Calculated properties

When LuTbCr4 (F-43m) is calculated with DFT (PBEsol), the atomic volume is 15.3 A^3/atom.

We ran DFT (PBEsol) on wurtzite CdS (+2% biaxial strain in the (10-10) plane, other dimensions held) and found that its strain energy is 7.128 meV per atom and its mean in-plane stress σ∥ (positive = tensile) is 2.516 GPa.

As measured, Si (Fd-3m) has a volume of 20.02 Å³/atom (diffraction). When Si-XII is calculated with PW91, the atomic volume is 18.3 A^3/atom.

We ran DFT (PBEsol) on K2AgF3 (P-3m1, no. 164) (remark: doubtful) and found that its mh* (harmonic average over directions) is 8.486 m₀.

We ran PET-OMAD-S (machine-learned potential) on YSc2AlN4 (Cccm, no. 66) and found that its atomic volume is 11.4 A^3/atom.

We ran vdW-DF-C09 on BaPbSn2O6 (P4/mmm, no. 123) (remark: doubtful) and found that its mh* (harmonic average over directions) is 1.512 m₀.

We ran optB86b-vdW on ThTc2Si2 (I4/mmm, no. 139) and found that its atomic volume is 17.7 A^3/atom.

When Sn3S2Se4 (C2/m, no. 12) (C2/m order with 33% unlike pairs) is calculated with PBE+D3(BJ), the energy relative to the C2/m ordering with 56% unlike pairs is -0.751 meV per atom.

We ran PBE+D2 on Al2AsSb (P3m1, no. 156) and found that its mh* (harmonic average over directions) is 0.225 m₀.

We ran WC on IrCoCuAl (F-43m) and found that its ΔHf is -0.24 eV/atom.

When Ag2In (Pmm2, no. 25) is calculated with DFT (PBE), the distance from indium to the furthest atom in its first coordination sphere is 3.530 Å.

When a 2D slab of VSe2 is calculated with DFT (r2SCAN) (remark: doubtful), the total magnetic moment per atom is 0.37 μB/atom.

We ran DFT (PBE) on Al2PAs (P-4m2) and found that its elastic modulus C33 is 114.1 GPa, its elastic modulus C44 is 55.62 GPa, its VRH Poisson's ratio is 0.257, its empirically predicted hardness HV is 6.550 GPa, its longitudinal wave speed cL in a polycrystal is 6.654 km s⁻¹ and its shear sound speed (polycrystalline) is 3.805 km s⁻¹.

We ran r²SCAN+rVV10 on Mo2RhCoAl4 (R-3m) (at 12 GPa) and found that its average DOS within approximately ±0.2 eV of the Fermi level is 0.901 states/eV per atom and its largest single-site spin moment (m_max) is 1.314 Bohr magnetons.

When Sc5Y2N7 (C2/m, no. 12) is calculated with MACE-MPA-0 (machine-learned potential), the G_Hill is 145.1 GPa, the isotropic Young's modulus in the Voigt–Reuss–Hill (VRH) scheme is 344.4 GPa, the VRH Poisson's ratio is 0.187, the longitudinal wave speed cL in a polycrystal is 8.916 km s⁻¹, the shear sound speed (polycrystalline) is 5.533 km s⁻¹ and the elastic Debye temperature θD is 781.8 K.

We ran DFT (PBE) on Co2ScSi2 (I4/mmm) and found that its calculated density is 5.322 g/cm3, its average distance from each atom to its closest neighbor is 2.377 Å, its a-axis lattice constant is 3.772 Å, its unit-cell parameter c is 9.607 Å and its average nearest-neighbor distance at the 16-coordinate Sc site is 2.987 Å.

When In5NAs4 (R3m, no. 160) is calculated with MACE-MPA-0 (machine-learned potential), the bulk modulus B is 59 GPa.

We ran MACE-MPA-0 (machine-learned potential) on SnSi4C (P3m1, no. 156) (remark: doubtful: it relaxed to a cell whose proportions differ from the given one's by over 8%) and found that its G_Hill is 11.41 GPa, its isotropic Young's modulus in the Voigt–Reuss–Hill (VRH) scheme is 32.26 GPa, its elastic modulus C11 is 66.41 GPa, its elastic modulus C12 is 44.61 GPa, its elastic modulus C13 is 78.17 GPa and its elastic modulus C33 is 163.1 GPa.

We ran DFT (PBE) on cubic BaTiO3 (Pm-3m, no. 221) (-1% uniaxial strain along [001]) (remark: doubtful) and found that its mh* (harmonic average over directions) is 1.188 m₀.

When Mo3VS2Te6 (Pmm2, no. 25) (-3% biaxial strain in the (010) plane) is calculated with DFT-LDA, the strain energy is 21.88 meV per atom and the mean in-plane stress σ∥ (positive = tensile) is -5.153 GPa.

We ran DFT (PBEsol) on IrCoAl2 (P4/mmm, no. 123) (-2% uniaxial strain along [110]) and found that its a-axis lattice constant is 2.898 Å, its unit-cell parameter c is 5.833 Å, its calculated density is 10.35 g/cm3, its average distance from each atom to its closest neighbor is 2.470 Å, its shortest Co nearest-neighbour distance is 2.443 Å and its distance from cobalt to the furthest atom in its first coordination sphere is 2.483 Å.

When CdZn2O3 (I-4m2, no. 119) is calculated with DFT-LDA, the atomic volume is 12.5 A^3/atom.

We ran PBE+U on Gd2Rh5C4 (Fmmm, no. 69) and found that its theoretical gap between occupied and unoccupied bands at the sampled k-points (may overestimate the band gap, reported as 0 below 0.1 eV) is 0.00 eV.

As measured, K2Se (Fm-3m) has a volume of 37.69 Å³/atom (diffraction). We ran DFT-LDA on K2Se (P63/mmc, no. 194) and found that its atomic volume is 28.5 A^3/atom.